Computed values

In experiments on NaTaO3 (Pnma), the volume is 11.74 Å³/atom (diffraction). We ran r2SCAN+rVV10 on NaTaO₃ [#167] and found that its mean atomic volume is 11.7 A^3/atom.

We ran r²SCAN on LiSnN [#166] and found that its mean atomic volume is 14.9 A^3/atom.

In experiments on Sr2Cu2CoO2Se2 (I4/mmm), the volume is 16.72 Å³/atom (298 K, diffraction). When Sr₂Cu₂CoO₂Se₂ [#139] is calculated with r²SCAN, the mean atomic volume is 16.8 A^3/atom.

When PrPt₄B [#191] is calculated with GGA-PBEsol, the mean atomic volume is 16.3 A^3/atom.

We ran r2SCAN+D4 on CH₃O₂N [#2] and found that its mean atomic volume is 8.9 A^3/atom.

When Cs₂PtH₆ [#225] is calculated with r2SCAN+rVV10, the mean atomic volume is 19.4 A^3/atom.

As measured, NaSn2As2 (R-3m) has a volume of 25.55 Å³/atom (diffraction). We ran r²SCAN on NaSn₂As₂ [#166] and found that its mean atomic volume is 26.0 A^3/atom.

When Sc₂Hf₃Ti₇N₁₂ [#123] is calculated with r²SCAN, the mean atomic volume is 10.4 A^3/atom.

When Sc₂Ru₆C [#225] is calculated with r2SCAN+rVV10, the mean atomic volume is 13.8 A^3/atom.

We ran GGA-PBEsol on Y₅Se₄ [#87] and found that its mean atomic volume is 24.7 A^3/atom.

We ran r²SCAN on MgZnSi₂O₆ [#15] and found that its mean atomic volume is 10.2 A^3/atom.

When LiHg2In2 [I4/mmm] (no spin) is calculated with r²SCAN, the mean atomic volume is 23.3 A^3/atom.